Formula, Symmetry, System, Theory, Remark, Result, measured
C14 SrMg2, P63/mmc, -, PBE, -, cell volume per atom 31.4 Å³ per atom, volume 31.40 Å³/atom (diffraction)
Ga5AlN6, P3m1, "point defect Cd_Ga (site 5 of 5), 1 in 20", r2SCAN+rVV10, -, substitutional energy 4.13 eV, -
NaHS, P21/m, "neutral Na vacancy, 36-atom cell, from the pure elements", r2SCAN, -, formation enthalpy 3.67 eV, -
antifluorite Li2O, -, "point defect V_O^0, 48-atom cell", PBEsol, -, mean outward displacement of first-shell atoms from the defect site 0.079 Å; largest displacement of a host atom 0.079 Å, -
alpha-quartz GeO2 (0001) surface, P3121, 9.6 Å film, HSE06, -, ionization energy 9.61 eV, -
WSi2, Immm, "In substituting for Si, under -0.5% of biaxial strain in the (100) plane, 1 in 18", PBEsol, -, substitutional energy 2.70 eV, -
Ga2Al3AsSb4 (11-20) surface, R3m, 8.6 Å film, PBEsol+D3, -, electron affinity χ 4.02 eV, -
Cu2O, Pn-3m, "(111) surface, 9.8 Å film", HSE06, -, electron affinity χ 3.56 eV, "Cu2O (cuprite, Pn-3m): electron affinity 3.1 eV (300 K, approximate)"
SnGeN2, Ima2, "(010) surface, 7.7 Å film", HSE06@PBE, -, electron affinity χ 3.04 eV, -
W2Mo2S3Se5, P3m1, "point defect Se_W^0 (next to 3 S and 3 Se), 36-atom cell", optB88-vdW, -, theoretical energy separation between the highest filled and lowest empty states 0.000 eV, -
Ge2SSe, Pmc21, "sheet, 2 layers", LDA, doubtful, ionization energy 4.98 eV, "Ge2SSe (alloy, Pnma): ionisation energy 5.6 eV (XPS)"
TiSi, -, "(010) slab, about 9 Å thick, with Al for the outermost Si", r2SCAN, -, theoretical band gap 0.00 eV, -
AuAgAl (11-20) surface, R3m, 5.9 Å film, MACE-MPA-0 (machine-learned potential), -, surface energy σ 0.81 J m-2, -
ordered Sn0.5Ge0.5O2, Cmmm, "point defect Sn_Ge^0, 24-atom cell, from the pure elements", PBEsol, -, formation enthalpy 0.06 eV, -
TaPtAs2Br2, Pm, "nanosheet, 2 layers", PBE+D3(BJ), doubtful, vacuum work function 4.92 eV, -
ordered Si0.5Ge2.5N4, Pm, "point defect B_Ge (site 3 of 5), 1 in 10", r2SCAN, doubtful: it includes the strain energy of another functional's geometry, substitutional energy 0.55 eV, -